At the MACE-MPA-0 (machine-learned potential) level, B incorporated on the C sublattice in LiC6 (space group Cmmm) (1 in 24) shows a substitution energy of -0.60 eV.
According to LDA, a neutral S monovacancy (next to 6 Cd) in Cd4PbS5 (space group C2/m) (30-atom cell, from the pure elements) (remark: doubtful: it includes the strain energy of another functional's geometry) has a defect formation energy of 3.38 eV.
According to PBEsol, In3Al3SbAs4P (space group Cm) has a density of 4.700 g/cm³, a mean distance to the nearest neighbour of 2.480 Å, a lattice constant a of 7.196 Å, a lattice constant b of 12.54 Å, a lattice constant c of 6.876 Å and a β of the conventional cell of 90.10 °.
According to PBE, a (0001)-oriented film of ruthenium metal (Ru) (about 11 Å thick, with Ir for the outermost Ru) has a mean distance to the nearest neighbour of 2.651 Å, a height between the outermost atoms of 8.558 Å and a distance from a replaced site to the nearest atom of the rest of the film of 2.666 Å.
At the PET-MAD-S 1.6+D3(BJ) (machine-learned potential) level, a 2D form of InSbSeTe2 (space group R3m) (1 layer) shows a cleavage energy of 0.38 J/m2.
According to RPBE, P incorporated on the O sublattice (3-fold site) in magnesium metatitanate (MgTiO3) (space group C2/m) (1 in 18) (remark: doubtful: it includes the strain energy of another functional's geometry) has a substitution energy of 6.82 eV.
According to r²SCAN+D3(BJ), a (110) slab of Zn2SrN2 (space group P2/m) (10.2 Å film) has an electron affinity of 3.21 eV.
According to PBE, Sb incorporated on the Ge sublattice in ordered ZnSn0.5Ge0.5O3 (space group R3) (1 in 4) has a lattice constant a of 5.270 Å, a lattice constant c of 13.97 Å, a mean distance from the doped site to its 6 nearest neighbours of 2.033 Å and a change in volume per atom of 3.286 %.
According to PBEsol, Ge substituting for Al in CaLaAlO4 (space group I4mm) (1 in 5) (remark: doubtful) has a net spin moment of the cell of 0.108 μB and a largest spin moment on one atom of 0.012 μB.
At the rev-vdW-DF2 level, Bi incorporated on the Sc sublattice in ScGe2SbTe5 (space group P3m1) (1 in 4) shows a lattice constant a of 4.241 Å, a mean distance from the doped site to its 6 nearest neighbours of 3.130 Å and a change in volume per atom of 1.654 %.
According to RPBE, Hg incorporated on the Ga sublattice in ordered In0.5Ga0.5N (space group P3m1) (1 in 9) (remark: doubtful) has a net spin moment of the cell of 0.000 μB and a largest spin moment on one atom of 0.000 μB.
At the LDA level, ordered Cd0.5Zn0.5Ga2O4 (space group F-43m) shows a computed band gap of 1.99 eV.
At the LDA level, a 2D form of HfSSe (space group P21/m) (3 layers) shows an ionization energy of 6.01 eV.
At the PBE level, a neutral Si-on-Ge antisite (site 2 of 5) in Sn2Ge5Si (space group R3m) (32-atom cell, from the pure elements) shows a defect formation energy of 0.14 eV.
At the r²SCAN level, a (10-10) slab of molybdenum mononitride (MoN) (space group P63/mmc) (9.8 Å film) (remark: doubtful: it includes the strain energy of another functional's geometry) shows a surface energy of 2.16 J/m2.
At the LDA level, a neutral Ga monovacancy (site 1 of 2) in AlGa2ScO6 (space group Cm) (30-atom cell) (remark: doubtful) shows a computed widest gap near the Fermi level of 3.197 eV.
At the RPBE level, a neutral Cr monovacancy in AlCrMo (space group I4mm) (27-atom cell) (remark: doubtful) shows a density of states within about 0.4 eV of the Fermi level of 0.740 states/eV per atom.
According to PBE, Ti incorporated on the In sublattice in InYN2 (space group P4/mmm) (1 in 8) has a lattice constant a of 3.426 Å, a lattice constant c of 4.788 Å, a mean distance from the doped site to its 6 nearest neighbours of 2.265 Å and a change in volume per atom of 0.067 %.
According to PET-OMat-S (machine-learned potential), a neutral Sn vacancy (6-fold site) in Hf3Sn3N8 (space group R-3m) (28-atom cell, from the pure elements) has a defect formation energy of 6.63 eV.
According to HSE06@PBE, SnZnCdO4 (space group Imma) has a computed band gap of 1.78 eV.
According to HSE06, Bi incorporated on the Se sublattice (site 4 of 5) in a sheet of Sn3SSe5 (1 in 15) (remark: doubtful) has a net spin moment of the cell of 1 μB.
At the r²SCAN+rVV10 level, a neutral Si monovacancy in ordered Si0.25Ge0.75 (space group P-4m2) (32-atom cell) (remark: doubtful: the moment doesn't fit the electron count, so bands are partly filled on this k-mesh) shows a net spin moment of the cell of 0.664 μB and a largest spin moment on one atom of 0.038 μB.
According to PBEsol, a neutral O monovacancy (site 1 of 4) in ordered Zr0.25Hf0.75O2 (space group Pmmm) (24-atom cell, from the pure elements) has a defect formation energy of 7.02 eV.
At the PBE level, As substituting for Se in MgZn2S2Se (space group P3m1) (under +1.5% of biaxial strain in the (0001) plane (on the ordered crystal's own axes), 1 in 4) shows a lattice constant a of 4.040 Å, a lattice constant c of 9.705 Å, a mean distance from the doped site to its 4 nearest neighbours of 2.462 Å and a change in volume per atom of 0.620 %.
According to PBE, a 2D form of BiSbTe3 has an electron affinity of 4.43 eV.
According to PBEsol, a neutral Si monovacancy in silicon dioxide (SiO2) (space group Ima2) (36-atom cell) has a net spin moment of the cell of 4 μB and a largest spin moment on one atom of 0.721 μB.
At the r²SCAN level, a (11-20) slab of Al2GaSb3 (space group P3m1) (4.3 Å film) shows a surface energy of 0.51 J/m2.
At the PBEsol level, orthorhombic-I hafnia shows a lattice constant a of 5.133 Å, a lattice constant b of 5.249 Å, a lattice constant c of 10.06 Å, a density of 10.31 g/cm³, a mean distance to the nearest neighbour of 2.081 Å and a shortest distance between two atoms of 2.038 Å. When HfO2 (Pbca) is measured, a = 5.06, b = 10.017, c = 5.228 Å (diffraction, on the paper's own axes). When HfO2 (tetragonal, P42/nmc) is measured, the density is 10 g/cm³.
At the PBEsol level, the (010) surface of WMoO4 (space group Cmmm) (14.0 Å film) shows a mean distance to the nearest neighbour of 1.943 Å, a distance between the film's outermost nuclei of 13.61 Å and a shortest distance between two atoms of 1.847 Å.
According to PBE, a (010) slab of ordered TiSn0.5Ge0.5O4 (space group Immm) (9.8 Å film) has an electron affinity of 6.54 eV.
According to r²SCAN, a (11-20) slab of In3P2As (space group P3m1) (4.2 Å film) has an electron affinity of 3.49 eV.
According to PBE+D3(BJ), Bi3SbTe6 (space group Cm) has a volume of 32.9 Å³/atom.